compound & symmetry & case & experimental value & functional & result \\
\hline
Mg2 S3 Te1 Zn2 & R3m, No. 160 & - & - & M05 & theoretical E$_g$ (direct) 2.198 eV \\
Ag1 Cu1 Ga2 O4 & P$\bar{6}$m2, No. 187 & -3.6% biaxial strain parallel to (0001) & - & LDA+U & theoretical E$_g$ (direct) 2.189 eV \\
Ac1 Cs1 Se1 Te1 & R3m, No. 160 & -1% uniaxial strain parallel to [11$\bar{2}$0] & - & HISS & theoretical E$_g$ (direct) 3.243 eV \\
Rb4SeTe & P4/mmm & - & - & evGW@r2SCAN & theoretical E$_g$ (direct) 4.067 eV \\
Na2 O4 Te1 & I$\bar{4}$2m, No. 121 & - & - & DFT-HSE06 & theoretical E$_g$ (direct) 4.905 eV \\
NbIrSi & F-43m & on the lattice of NbIrGe & - & GW (G0W0 from HSE06) & theoretical E$_g$ (direct) 1.716 eV \\
Y2In3Ga3P8 & P3m1 & - & - & DFT-PBEsol & theoretical E$_g$ (direct) 0.490 eV \\
B2NP & Pmc21 & - & - & DFT-HSE06 & theoretical E$_g$ (direct) 1.964 eV \\
SrMgTi2SnO8 & Cm & - & - & DFT-HSE06 & theoretical E$_g$ (direct) 4.804 eV \\
NaBrF2 & P63/mmc & at 12 GPa & - & evGW0@PBEsol & theoretical E$_g$ (direct) 4.459 eV \\
C1 Ge1 & R$\bar{3}$m, No. 166 & -1.5% biaxial strain parallel to (10$\bar{1}$0) & - & DFT-HSE06 & theoretical E$_g$ (direct) 2.635 eV \\
Ag3AlGa2O6 & C2/m & +2% uniaxial strain along [001], other dimensions held & - & GW (G0W0 from PBEsol) & theoretical E$_g$ (direct) 2.070 eV \\
TlRbHgTe & F-43m & - & - & DFT-HSE06 & theoretical E$_g$ (direct) 1.811 eV; 50th-percentile optical transition energy 3.278 eV \\
sphalerite-type CdTe & - & +1.6% strain along [110], no Poisson relaxation & unstrained CdTe (F-43m): band gap 1.44 eV & DD-RSH-CAM+SOC & theoretical E$_g$ (direct) 1.415 eV \\
AgAlS2 & R-3m & -3.6% uniaxial strain along [1-100] & unstrained AgAlS2 (I-42d): band gap 3.13 eV (single crystal, room-temperature gap) & HLE17 & theoretical E$_g$ (direct) 2.495 eV \\
Br3 Cs2 F1 H2 & Fmm2, No. 42 & - & - & DFT-HSE06 & theoretical E$_g$ (direct) 5.154 eV \\
NaAg4Br5 & I4/mmm & +0.8% biaxial strain in the (001) plane & - & DFT-HSE06 & theoretical E$_g$ (direct) 3.505 eV; strain energy per atom 0.452 meV per atom; ⟨σ$_∥$⟩ (tension positive) 0.358 GPa \\
Ag1 Se4 Sr2 Y1 & P2/m, No. 10 & - & - & DD-RSH-CAM & theoretical E$_g$ (direct) 2.541 eV \\
Al1 Cl6 Cs2 Li1 & Fm$\bar{3}$m, No. 225 & at a pressure of 1 GPa & - & HSE12s & theoretical E$_g$ (direct) 5.630 eV \\
Ga1 P1 Se4 & P$\bar{4}$2c, No. 112 & - & - & DFT (LDA) & theoretical E$_g$ (direct) 1.753 eV \\
Ag3 Br3 Fr2 I2 & C2/m, No. 12 & - & - & optB86b-vdW & theoretical E$_g$ (direct) 2.155 eV \\
Mg1 Pb4 S5 & R$\bar{3}$m, No. 166 & at a pressure of 0.5 GPa & - & DFT-HSE06 & theoretical E$_g$ (direct) 1.034 eV \\
BaSrTe2 & P4/mmm & -2% uniaxial strain along [001] & - & M06 & theoretical E$_g$ (direct) 2.989 eV \\
Na1 S1 Sb1 Se1 & R3m, No. 160 & - & - & DD-r2SCANH & theoretical E$_g$ (direct) 1.712 eV \\
Be1 O2 Zn1 & I$\bar{4}$2d, No. 122 & under biaxial strain of +1.5% in the (100) plane, other dimensions fixed & - & optB88-vdW & theoretical E$_g$ (direct) 2.788 eV \\
BaHfP2O8 & P-3m1 & -1.5% biaxial strain in the (0001) plane & - & revPBE0 & theoretical E$_g$ (direct) 7.216 eV \\
In1 N4 Sc2 Y1 & Cmmm, No. 65 & - & - & DFT-PBEsol & theoretical E$_g$ (direct) 0.706 eV \\
P2 Sn1 Zn1 & P$\bar{4}$m2, No. 115 & at a pressure of 4 GPa & P2 Sn1 Zn1 (I-42d) at ambient pressure: band gap 1.66 eV & DFT-PBEsol & theoretical E$_g$ (direct) 0.736 eV \\
Ti2N2O & I4/mmm & on the lattice of Hf2N2O & - & WC & theoretical E$_g$ (direct) 0.991 eV \\
Al2 Br1 Cu1 Se3 & Cm, No. 8 & - & - & DFT-PBEsol & theoretical E$_g$ (direct) 1.157 eV \\
B1 N1 & Fmm2, No. 42 & -2% biaxial strain parallel to (010) & B1 N1 (hexagonal (layered), P63/mmc): smallest direct gap 6.42 eV (film, 300 K, photocurrent excitation spectroscopy) & DFT-HSE06 & theoretical E$_g$ (direct) 6.110 eV \\
Hf1 O2 & P4$_2$/nmc, No. 137 & - & Hf1 O2 (phase not stated): smallest direct gap 5.9 eV & DFT (LDA) & theoretical E$_g$ (direct) 4.620 eV \\